Computed values

As$_{2}$EuFe$_{2}$ (No. 139) by r²SCAN -> relative volume increase due to zero-point motion 0.48 % of volume, V(300 K) 19.37 Å3/atom, density at 300 K 7.09 g/cm^3, static-lattice bulk modulus 60 GPa, bulk modulus of elasticity at 0 K 59 GPa, bulk modulus of elasticity at 300 K 57 GPa [experiment: volume 18.50 Å³/atom (diffraction), bulk modulus 39.3 GPa (tetragonal, powder, 300 K, high-pressure XRD)]
AlN$_{2}$Ti (No. 123) by r²SCAN -> relative volume increase due to zero-point motion 0.91 % of volume, V(300 K) 9.12 Å3/atom, density at 300 K 4.68 g/cm^3, static-lattice bulk modulus 277 GPa, bulk modulus of elasticity at 0 K 268 GPa, bulk modulus of elasticity at 300 K 265 GPa
V$_{2}$GaC (P6$_{3}$/mmc) by r²SCAN -> relative volume increase due to zero-point motion 0.61 % of volume, V(300 K) 11.89 Å3/atom, density at 300 K 6.41 g/cm^3, static-lattice bulk modulus 188 GPa, bulk modulus of elasticity at 0 K 184 GPa, bulk modulus of elasticity at 300 K 181 GPa [experiment: density 6.39 g/cm³ (theoretical density from lattice parameters)]
fcc Rh by r²SCAN -> relative volume increase due to zero-point motion 0.33 % of volume, V(300 K) 13.83 Å3/atom, density at 300 K 12.35 g/cm^3, static-lattice bulk modulus 280 GPa, bulk modulus of elasticity at 0 K 276 GPa, bulk modulus of elasticity at 300 K 270 GPa [experiment: volume 13.75 Å³/atom (diffraction), density 12.4 g/cm³ (fcc, 298 K), bulk modulus 270.4 GPa (300 K)]
Cr3Si-type AlMo$_{3}$ by r²SCAN -> relative volume increase due to zero-point motion 0.33 % of volume, V(300 K) 15.22 Å3/atom, density at 300 K 8.59 g/cm^3, static-lattice bulk modulus 235 GPa, bulk modulus of elasticity at 0 K 232 GPa, bulk modulus of elasticity at 300 K 229 GPa [experiment: density 8.619 g/cm³ (X-ray)]
D03 Co$_{3}$Fe by r²SCAN -> relative volume increase due to zero-point motion 0.46 % of volume, V(300 K) 11.28 Å3/atom, density at 300 K 8.56 g/cm^3, static-lattice bulk modulus 202 GPa, bulk modulus of elasticity at 0 K 198 GPa, bulk modulus of elasticity at 300 K 194 GPa
FeSiTa (No. 62) by r²SCAN -> relative volume increase due to zero-point motion 0.41 % of volume, V(300 K) 13.74 Å3/atom, density at 300 K 10.67 g/cm^3, static-lattice bulk modulus 196 GPa, bulk modulus of elasticity at 0 K 193 GPa, bulk modulus of elasticity at 300 K 191 GPa
Sc2GeSe (R-3m) by r²SCAN -> relative volume increase due to zero-point motion 0.51 % of volume, V(300 K) 21.16 Å3/atom, density at 300 K 4.74 g/cm^3, static-lattice bulk modulus 80 GPa, bulk modulus of elasticity at 0 K 78 GPa, bulk modulus of elasticity at 300 K 76 GPa
As$_{6}$Ir$_{7}$Mg$_{4}$ (No. 229) by r²SCAN -> relative volume increase due to zero-point motion 0.39 % of volume, V(300 K) 15.89 Å3/atom, density at 300 K 11.63 g/cm^3, static-lattice bulk modulus 173 GPa, bulk modulus of elasticity at 0 K 170 GPa, bulk modulus of elasticity at 300 K 165 GPa [experiment: volume 15.53 Å³/atom (diffraction)]
Rh$_{3}$Sc (No. 221) by r²SCAN -> relative volume increase due to zero-point motion 0.36 % of volume, V(300 K) 14.93 Å3/atom, density at 300 K 9.83 g/cm^3, static-lattice bulk modulus 204 GPa, bulk modulus of elasticity at 0 K 201 GPa, bulk modulus of elasticity at 300 K 196 GPa [experiment: volume 14.81 Å³/atom (diffraction)]